Computed values

## AlCu in Pm-3m
LAK results
density of states within about 0.2 eV of the Fermi energy: 0.309 states/eV per atom
average Fermi velocity: 8.567 10⁵ m/s

## moissanite-6H (SiC), under biaxial strain of +1.5% in the (0001) plane, other dimensions fixed
GFN1-xTB (tight binding) results
hole effective mass (harmonic mean over directions): 0.879 m0
E(ε) − E(0): 8.030 meV per atom
half-trace of the in-plane stress tensor (compression negative): 7.357 GPa
expt.: unstrained SiC (6H, P63mc): hole mass 1 m_e

## GeHfO4 in Cmmm
MACE-MPA-0+D3(BJ) (machine-learned potential) results
bulk elastic modulus: 202 GPa
expt.: GeHfO4 (I41/a): bulk modulus 242 GPa

## ordered Mg0.5Zn0.5O in P3m1, uniaxial strain ε = +2% along [0001]
PBEsol results
unit-cell parameter a: 3.245 Å
unit cell dimension c: 15.72 Å
theoretical density: 4.227 g/cm3
average nearest-neighbor distance: 1.976 Å
shortest Mg–X distance (X in the first shell): 1.964 Å
distance from Mg to its farthest first-shell neighbor: 1.996 Å

## ordered In0.5Ga0.5N in Pmc21, uniaxial strain ε = +0.75% along [010]
PBEsol results
remark: without LO-TO splitting
top zone-centre optical mode: 645 cm^-1

## AgZnGaAs2 in P2/m
PET-MAD-S 1.6 (machine-learned potential) results
average volume per atom: 19.7 Å^3/atom

## ordered KAlS0.5Se1.5 in P3m1, in the unit cell of Tl2Al2SSe3
HSE06 results
calculated bandgap: 0.73 eV

## SnGeSiO6 in P2
PBE results
calculated bandgap: 2.74 eV

## TiS in P-6m2, uniaxial strain ε = +2% along [0001]
PBEsol results
average volume per atom: 14.4 Å^3/atom
expt.: unstrained TiS (R-3m): volume 14.86 Å³/atom (diffraction)

## WAs in I41md
PBE results
density of states within about 0.2 eV of the Fermi energy: 0.616 states/eV per atom
average Fermi velocity: 4.194 10⁵ m/s

## ordered Cs0.5Rb0.5Cl in P4/mmm, -1% (001) biaxial strain
PBE results
average volume per atom: 34.0 Å^3/atom

## CsVBr3 in P63/mmc
PBEsol results
ΔE_f: -1.38 eV per atom

## Rb6BiAs in P4/mmm, external pressure of 1.5 GPa
PBE+D3(BJ) results
average volume per atom: 36.9 Å^3/atom

## AuScO2 in P63/mmc
PET-OMat-S (machine-learned potential) results
average volume per atom: 14.2 Å^3/atom

## Y3AlO6 in R3, uniaxial strain ε = -1.2% along [11-20]
PBEsol results
unit cell dimension c: 14.23 Å
theoretical density: 5.200 g/cm3
average nearest-neighbor distance: 2.026 Å
shortest Y–X distance (X in the first shell): 2.157 Å
distance from Y to its farthest first-shell neighbor: 2.378 Å
mean strain normal to the load axis: 0.450 %

## Ti9Nb in P-6m2, uniaxial strain ε = +1.5% along [0001]
PET-MAD-S 1.6 (machine-learned potential) results
E(ε) − E(0): 1.900 meV per atom
uniaxial stress σ (positive in tension): 2.275 GPa